{"compound": "EuYbSi4N7", "space_group": "P63mc", "method": "PBEsol+U", "remark": "has imaginary modes; without LO-TO splitting", "highest zone-center phonon [cm-1]": 1029}
{"compound": "K3NaFe2O8", "space_group": "P-3m1", "method": "r2SCAN+U", "remark": "without LO-TO splitting", "highest zone-center phonon [cm-1]": 931}
{"compound": "K2PtI6", "space_group": "P4/mnc", "method": "r2SCAN+rVV10", "remark": "has imaginary modes; without LO-TO splitting", "highest zone-center phonon [cm-1]": 180, "experiment": "K2PtI6 (P21/c): highest zone-centre phonon = 184 cm⁻¹ (295 K, infrared absorption)"}
{"compound": "ScRhSi2", "space_group": "Pnma", "method": "r2SCAN", "remark": "without LO-TO splitting", "highest zone-center phonon [cm-1]": 419}